Computed values

formula & space group & theory & remark & result & observed \\
\hline
K2CuBr4 & P4/mmm & HSE06 & - & calculated least direct gap 2.24 eV & - \\
Ba2RhNbO6 & P63/mmc & HSE06 & - & calculated least direct gap 3.14 eV; calculated band gap with spin-orbit coupling 2.97 eV & - \\
Lu2ZrO5 & Cmcm & HSE06 & - & calculated least direct gap 5.97 eV; calculated band gap with spin-orbit coupling 5.78 eV; calculated least direct gap with spin-orbit coupling 5.94 eV & - \\
K$_{3}$TiCl$_{7}$ & Cm & HSE06 & - & calculated least direct gap 3.19 eV; calculated band gap with spin-orbit coupling 3.17 eV & - \\
SrV(PO$_{4}$)$_{2}$ & C2/m & HSE06 & - & calculated least direct gap 3.19 eV & - \\
SrHf7O15 & P1 & HSE06 & - & calculated least direct gap 5.94 eV; calculated band gap with spin-orbit coupling 5.93 eV; calculated least direct gap with spin-orbit coupling 5.93 eV & - \\
Ce2OSe2 & Ibam & HSE06 & - & calculated least direct gap 1.33 eV & - \\
Pr2GaSbO7 & Imma & HSE06 & 4f levels left out & calculated least direct gap 3.96 eV; calculated band gap with spin-orbit coupling 3.92 eV; calculated least direct gap with spin-orbit coupling 3.96 eV & - \\
RbCuFe(PO$_{4}$)$_{2}$ & P2$_{1}$/c & HSE06 & - & calculated least direct gap 3.85 eV & - \\
Li2SmGdF8 & I-4 & HSE06 & 4f levels left out & calculated least direct gap 10.03 eV & - \\
LaSeF & Pnma & HSE06 & - & calculated least direct gap 4.09 eV; calculated band gap with spin-orbit coupling 3.96 eV & LaSeF (P4/nmm): band gap = 2.3 eV (powder, diffuse reflectance) \\
Li$_{2}$TaNbSe$_{4}$ & P$\bar{6}$m2 & HSE06 & - & calculated least direct gap 1.47 eV; calculated band gap with spin-orbit coupling 0.94 eV; calculated least direct gap with spin-orbit coupling 1.25 eV & - \\
trigonal In$_{2}$S$_{3}$ & - & HSE06 & - & calculated least direct gap 1.96 eV; calculated band gap with spin-orbit coupling 1.42 eV & In2S3 (β, I41/amd): smallest direct gap = 2.03 eV (300 K, optical); In2S3 (γ, P-3m1): optical gap = 1.44 eV (300 K, Sb-doped, absorption) \\
Sm$_{2}$YIn$_{3}$Te$_{6}$ & C2/m & HSE06 & 4f levels left out & calculated least direct gap 1.04 eV & - \\
Rb$_{3}$HgGe$_{2}$Br$_{9}$ & P$\bar{3}$m1 & HSE06 & - & calculated least direct gap 1.35 eV; calculated band gap with spin-orbit coupling 1.03 eV; calculated least direct gap with spin-orbit coupling 1.35 eV & - \\
Mn4CrO8 & C2/m & HSE06 & - & calculated least direct gap 2.46 eV & - \\